Computed values

When Bi2Ca4O (I4/mmm) is calculated with PBEsol, the volume per atom is 25.8 A^3/atom.

We ran LDA on Si3C (P-4m2) and found that its volume per atom is 14.2 A^3/atom.

When Ag2LiCl2Br (P3m1) is calculated with PBEsol, the volume per atom is 20.1 A^3/atom.

We ran PET-OMat-S (machine-learned potential) on GeIrNiSi (Pmn21) and found that its volume per atom is 14.3 A^3/atom.

We ran PBE+D3(BJ) on hafnium ditelluride (P-3m1) and found that its volume per atom is 28.5 A^3/atom.

Measurements on VO2 (P42/mnm) find a volume of 9.77 Å³/atom (diffraction). When rutile vanadium dioxide is calculated with PET-OMat-S (machine-learned potential) (remark: doubtful: it relaxed to a cell whose proportions differ from the given one's by over 8%), the volume per atom is 10.3 A^3/atom.

We ran MACE-MPA-0+D3(BJ) (machine-learned potential) on ordered Al1.5In0.5BPAs2 (C2) and found that its volume per atom is 19.7 A^3/atom.

We ran PBEsol on GeC (P-6m2) and found that its volume per atom is 12.2 A^3/atom.

When Si3Ge5 (P-43m) is calculated with GFN1-xTB (tight binding), the volume per atom is 23.4 A^3/atom.

When GeHf2O8Ti (P2) is calculated with PBE, the volume per atom is 12.7 A^3/atom.

We ran r²SCAN on Br5ClRb6 (C2/m) and found that its volume per atom is 34.4 A^3/atom.

We ran SevenNet-0 (machine-learned potential) on Ge2NiPt (P21/m) and found that its volume per atom is 15.2 A^3/atom.